Simulation summary

r2SCAN meta-GGA gives the (11-20) surface of CdAlAsS (space group R3m) a surface energy σ of 0.62 J m⁻².
r2SCAN+rVV10 gives Ca2BiScO6 (calcium bismuth scandium oxide) (space group P21/c) an E_form of -2.75 eV/atom.
r2SCAN meta-GGA predicts that Sc2CuSi3 (scandium copper silicide) (space group Fmmm) has a calculated density of 4.00 g cm⁻³, an energy relative to competing phases of 17 meV per atom, an energy of cohesion of 4.97 eV/atom and a DOS at EF of 0.29 per eV per atom.
r2SCAN meta-GGA predicts that the Ba-La-Ru compound BaLa2Ru (space group R-3m) has a G of 8 GPa and a tensile modulus of 22 GPa.
Boltzmann equation in r2SCAN+rVV10, with Ba's mass set to 85.5 gives BaGaGe2As3 (space group Pnma) (temperature: 300, mass of: Ba, mass: 85.5) an average lattice thermal conductivity at 300 K (BTE, r2SCAN) with the atomic mass of one element changed of 3.13 W/m-K, a r2SCAN Boltzmann-transport lattice thermal conductivity κl along the best-conducting direction at 300 K after mass substitution on one element of 6.02 W/m-K, a lowest directional κL at 300 K (r2SCAN, phonon BTE, mass of one element altered) of 1.12 W/m-K, a ratio of maximum to minimum directional lattice thermal conductivity at 300 K from the Boltzmann transport equation with r2SCAN and an altered atomic mass for one element of 5.37, an isotopically pure average lattice thermal conductivity at 300 K (r2SCAN, BTE, one element's mass changed) of 3.19 W/m-K and an average phonon linewidth-to-frequency ratio at 300 K from the r2SCAN Boltzmann transport equation with the mass of one element modified of 0.90 %.
r2SCAN meta-GGA gives the (3 0 1) face of Ti-W compound Ti7W8 (space group P42/mnm) a surface energy σ of 2.81 J m⁻².
r2SCAN+DMFT at 600 K with a fixed double counting, paramagnetic, with an assumed rate for phonons gives Co3Ge2 (cobalt germanide) (space group Pmma) (remark: with mostly assumed scattering) a DMFT-calculated specific electrical resistance at 600 K of 75 micro-ohm cm.
HSE06, on the structure from r2SCAN+U gives SnVO4 (space group Cmmm) a high-frequency dielectric constant (HSE06) of 5.30.
isotropic Eliashberg theory in PBEsol predicts that the Y-Cu compound YCu2 (space group Imma) has an isotropic Eliashberg Tc of 0.1 K.
r2SCAN meta-GGA predicts that perovskite LuNiO3 (space group Pnma) has a calculated minimum direct energy gap of 0.40 eV.
rev-vdW-DF2 gives the Zn-Al compound ZnAl2 (space group P-3m1) an E_form of 0.01 eV/atom.
r2SCAN meta-GGA gives YSc4S6 (yttrium scandium sulfide) (space group Cmcm) an E_form of -2.22 eV/atom.
r2SCAN meta-GGA gives the (001) surface of MoB (space group I41/amd) a surface energy σ of 2.90 J m⁻².
r2SCAN+rVV10 gives Sc6FeAs2 (space group P-62m) a magnetic moment per atom of 0.06 μB/atom.
HSE06 hybrid DFT predicts that CuGaGeS4 (space group I-4) has a magnetic moment per atom of 0.00 μB/atom.
HSE06+D3 gives Sr(SH)I (space group P63mc) an E_form of -1.41 eV/atom.
Boltzmann equation in r2SCAN+rVV10 predicts that As2Te2Se (space group R-3m) (remark: relaxed again to a volume 8% larger than its try's) has a mode-averaged phonon linewidth normalized by frequency at 300 K in r2SCAN with van der Waals corrections of 11.8 %.
r2SCAN+U gives BaNi2Sc8O15 (barium nickel scandium oxide) (space group Cmc21) (remark: the magnetic order is undecided) a magnetic moment per atom of 0.00 μB/atom.
r2SCAN meta-GGA predicts that the Cu2BeGeSe4 (1 0 1) surface (space group I-4) has a surface energy σ of 0.47 J m⁻².
r2SCAN meta-GGA predicts that wurtz-kesterite Li2ZnGeSe4 has a mean atomic volume of 23.4 Å³/atom. Experimentally, it has a volume of 23.15 Å³/atom (296 K, diffraction).
r2SCAN+rVV10 gives the Ba5Sb2O2 (1 0 -1) surface (space group Cc) (remark: perhaps lowered by a distortion) a surface energy σ of 0.63 J m⁻².
r2SCAN meta-GGA gives ZrSi2-type HfGe2 a mean atomic volume of 17.8 Å³/atom. As measured, it has a volume of 18.03 Å³/atom (diffraction).
r2SCAN meta-GGA predicts that the Y-Co-Ga compound YCo3Ga2 (space group P6/mmm) has a bulk modulus B0 of 131 GPa.
strained cells' levels (r2SCAN, without spin-orbit coupling) gives Ag2Ga2SeS3 (space group C2) a conduction-band deformation potential of 5.9 eV.